Computed values

optB88-vdW predicts that HfSnTe2 (No. 99) has a DOS near E_F (about ±0.4 eV) of 0.669 states/eV per atom.
PBEsol predicts that CoRh2Se2S2 (No. 74) has a calculated band-gap energy of 0.00 eV.
HSE06+D3(BJ) gives the neutral Pu vacancy in PuNTe (No. 129) (24 atoms per supercell) a total magnetic moment per cell of 24.5 μ_B and a largest local magnetic moment (spin contribution) of 3.686 μ_B.
PET-MAD-S 1.6+D3(BJ) (machine-learned potential) gives GaSe (Cm) a mean atomic volume of 24.4 Å³ per atom. Experimentally, GaSe (P63/mmc) has a volume of 24.13 Å³/atom (diffraction).
HSE06 predicts that the neutral N vacancy (site 5 of 5) in Ga8N7P (No. 8) (relative to the pure elements, supercell of 32 atoms) (remark: doubtful: it includes the strain energy of another functional's geometry) has a defect formation energy of 3.61 eV.
PBEsol predicts that Al5Ga3P4As4 (No. 8) has a mean atomic volume of 22.0 Å³ per atom.
PET-OMat-S (machine-learned potential) gives Pb incorporated on the In sublattice (next to 4 S) in ordered In3Se1.5S2.5 (No. 160) (on 1 of 12 sublattice sites) an energy of substitution of -0.12 eV.
revM06 gives CuAg3Zn2Sn2S8 (No. 1) a calculated band-gap energy of 2.64 eV.
r²SCAN gives the neutral Al vacancy (next to 10 Al and 1 Co) in FeCoAl12 (No. 38) (28 atoms per supercell) a DOS near E_F (about ±0.4 eV) of 0.312 states/eV per atom.
TM predicts that the ScHf2Si2(100) surface (No. 127) (film thickness 3.5 Å) has a DOS near E_F (about ±0.2 eV) of 1.366 states/eV per atom.
DSH gives In2GaP3 (No. 25) a calculated max. energy gap near E_F of 1.632 eV and a calculated occupied-unoccupied gap of 1.632 eV.
PBEsol predicts that a (111)-oriented film of Hf3Si (thickness ≈ 7 Å, Ni substituted for the outermost Hf) has an electron work function of 4.70 eV.
PBEsol predicts that W incorporated on the Mo sublattice in NbMoCo6 (No. 25) (on 1 of 4 sublattice sites) has an energy of substitution of -0.11 eV.
HSE06 gives Nb5CoRu5Pt (No. 44) (remark: doubtful: it includes the strain energy of another functional's geometry) a mixing energy relative to Nb5Ru6Pt and Nb5Co6Pt in the Immm structure of -5.766 meV/atom.
MS-B86bl gives the La2ScAg(110) surface (No. 99) (film thickness 20.1 Å) (remark: doubtful: it includes the strain energy of another functional's geometry) a surface energy per unit area of 0.76 J m-2.
r²SCAN+SOC predicts that the (11-20) surface of SrPt2Si (P6222) (4.1 Å film) has a DOS near E_F (about ±0.2 eV) of 0.357 states/eV per atom.